Mn3N (space group P6322) (+1.6% biaxial strain in the (10-10) plane) was studied in SevenNet-l3i5 (machine-learned potential), where its cell volume per atom equals 10.8 Å³/atom.
Ba$_2$Zr$_2$N$_5$ (space group P4/mmm) was studied in SevenNet-0 (machine-learned potential), where its cell volume per atom equals 18.2 Å³/atom.
Within rVV10, CuNCO (space group Cmcm) is found to have a cell volume per atom of 13.6 Å³/atom.
Within r²SCAN+rVV10, WSnSSe$_3$ (space group Cm) is found to have a cell volume per atom of 24.1 Å³/atom.
In$_3$AlO$_6$ (space group Cmc2$_1$) was studied in HSE06, where its cell volume per atom equals 11.9 Å³/atom.
Within r2SCAN, SnGePb$_4$ (space group P$\bar{3}$m1) (external pressure of 2 GPa) is found to have a cell volume per atom of 35.4 Å³/atom.
Heusler Ni$_2$CuSn (+2% uniaxial strain parallel to [110]) was studied in optB88-vdW, where its cell volume per atom equals 13.6 Å³/atom. In the lab, unstrained Ni2CuSn (Fm-3m) shows a volume of 13.05 Å³/atom (diffraction).
Within HSE06, Cu$_6$Si (space group R$\bar{3}$m) is found to have a cell volume per atom of 12.0 Å³/atom.
Within r2SCAN, stannite-type Cu$_2$CdSnS$_4$ is found to have a cell volume per atom of 21.2 Å³/atom.
Within r²SCAN+rVV10, C$_{18}$H$_{12}$Cl$_4$ (space group P$\bar{1}$) is found to have a cell volume per atom of 11.6 Å³/atom.
Mg$_2$Sc$_2$Pt$_3$ (space group R$\bar{3}$m) ((0001)-plane biaxial strain: +1.5%) was studied in r2SCAN, where its cell volume per atom equals 18.8 Å³/atom.
Within SG4, Ba$_2$AlGeP (space group P2$_1$/m) is found to have a cell volume per atom of 31.4 Å³/atom.
Within r2SCAN, BaPbSn$_2$O$_6$ (space group Amm2) is found to have a cell volume per atom of 14.0 Å³/atom.
Within PBEsol, RbTiBr$_3$ (space group P6$_3$/mmc) ((11$\bar{2}$0)-plane biaxial strain: -2.4%) is found to have a cell volume per atom of 27.8 Å³/atom.
Sr3Ag2Zn2Sb4 (space group P-3m1) was studied in optPBE-vdW, where its cell volume per atom equals 29.0 Å³/atom.
Within r2SCAN, Ba$_2$ScSe$_4$ (space group I4/mmm) is found to have a cell volume per atom of 31.3 Å³/atom.